Simulation summary

PdAs2 (space group Pa-3) by DFT (PBE) → cell volume per atom 18.7 Å3/atom; vs experimental value: volume = 17.87 Å³/atom (diffraction)
fcc Ag by EAM (force field) → cell volume per atom 17.1 Å3/atom; vs experimental value: volume = 17.05 Å³/atom (293 K, diffraction)
α-OSn (space group P4/nmm) by PBE+D3(BJ) → cell volume per atom 17.3 Å3/atom; vs experimental value: volume = 17.48 Å³/atom (diffraction)
F3Li2Na (space group I4/mmm) by PET-MAD-S 1.6 (machine-learned potential) → cell volume per atom 9.7 Å3/atom
LaP2Ru2 (space group I4/mmm) by WC → cell volume per atom 17.3 Å3/atom
SnSi3 (space group R-3m) by r2SCAN meta-GGA → cell volume per atom 23.4 Å3/atom
Sn (space group P6_3/mmc) by GFN1-xTB (tight binding) → cell volume per atom 34.5 Å3/atom; vs experimental value: Sn (I41/amd): volume = 27.06 Å³/atom (298 K, diffraction)
LiNbCl6 (space group R-3) by PET-OMat-S (machine-learned potential) → cell volume per atom 25.9 Å3/atom
ordered Ga0.75Al0.25As (space group R3m), +1% axial strain in the [1-100] direction by PET-MAD-S 1.6 (machine-learned potential) → cell volume per atom 23.0 Å3/atom
WMoS4 (space group P-6m2), -3% biaxial strain in the (0001) plane by PBE+D3(BJ) → cell volume per atom 16.5 Å3/atom
ordered ScIn0.5Ga0.5O3 (space group P-6m2) by DFT-LDA → cell volume per atom 11.7 Å3/atom
MoN2Nb (space group P-3m1) by DFT (PBEsol) → cell volume per atom 10.1 Å3/atom
HfO4Sn (space group Cmmm), (010) plane strained biaxially by +1.6% by PET-OMat-S (machine-learned potential) → cell volume per atom 13.0 Å3/atom
WMo3S3Se5 (space group P3m1), +0.8% biaxial strain in the (0001) plane by PBE+D3(BJ) → cell volume per atom 19.1 Å3/atom
Sc4RuZnGa2 (space group R-3m), -2.25% uniaxial strain along [0001] by PET-OMAD-S (machine-learned potential) → cell volume per atom 17.2 Å3/atom
Al3AsNP (space group P3m1), (0001) plane strained biaxially by -0.8% by DFT (PBE) → cell volume per atom 17.8 Å3/atom